Crystal  Symmetry  System  Functional  Remark  Volume [Å³ per atom]  experimental value
ZnNi4O8  R-3m  -  DFT-r2SCAN  -  10.5  -
AgBiP2S6  P-1  -  r2SCAN+rVV10  -  21.9  volume = 21.67 Å³/atom (293 K, diffraction)
Ta2V0.25Cr0.75O6  No. 136  chemically disordered alloy  r2SCAN+U  -  11.6  -
Ag0.25Cu0.75GaS2  No. 122  chemically disordered alloy  DFT-r2SCAN  -  19.3  -
SrRu0.25Hf0.75O3  No. 140  chemically disordered alloy  DFT-r2SCAN  The cell didn't keep the structure that is given, since the atoms of one kind of site moved 0.27 Å together, so its values are those of a distorted form  13.3  -
Cu2ZnSi0.5Ge0.5Te4  I-42m  random alloy  r2SCAN+rVV10  -  26.5  -
Bi2Te2Se0.467S0.533  No. 166  chemically disordered alloy  r2SCAN+rVV10  -  32.4  -
tetragonal Pd5AuSi  No. 123  -  DFT-r2SCAN  -  15.4  -
monoclinic LuPS4 (lutetium orthothiophosphate)  No. 14  -  r2SCAN+rVV10  -  22.9  volume = 22.95 Å³/atom (diffraction)
hexagonal Ba3SrNb2O9  No. 176  -  DFT-r2SCAN  -  16.5  volume = 16.36 Å³/atom (diffraction)
orthorhombic ZrGe2 (zirconium digermanide)  No. 63  -  DFT-r2SCAN  -  18.3  volume = 17.78 Å³/atom (diffraction)
monoclinic In2AlSnSe6  No. 15  -  r2SCAN+rVV10  -  27.3  -
PbHf0.75Zr0.25O3  No. 55  chemically disordered alloy  DFT-r2SCAN  -  14.2  -
NiFe(PO4)2  R3  -  DFT-r2SCAN  -  11.5  -
NiSi0.75Ge0.25  Pnma  random alloy  DFT-r2SCAN  -  12.2  -
monoclinic Cu2MgSiSe2S2  No. 5  -  DFT-r2SCAN  -  20.2  -
MoTe0.727S1.273  No. 160  chemically disordered alloy  r2SCAN+rVV10  -  21.6  -
Cu2ZnSiSeS3  No. 31  chemically disordered alloy  DFT-r2SCAN  -  18.7  -
Mg3IrO6  R-3  -  DFT-r2SCAN  -  10.8  -
hexagonal La3CrWO6S3  No. 176  -  DFT-r2SCAN  -  15.3  -
AlAs0.509Sb0.491  No. 216  chemically disordered alloy  r2SCAN+rVV10  -  25.7  -
ZnSe0.036O0.964  No. 186  chemically disordered alloy  DFT-r2SCAN  -  12.1  -
monoclinic Ta2PdSe4S2  No. 12  -  r2SCAN+rVV10  -  21.2  -
ZnIn2SeTe3  No. 82  chemically disordered alloy  r2SCAN+rVV10  -  31.8  -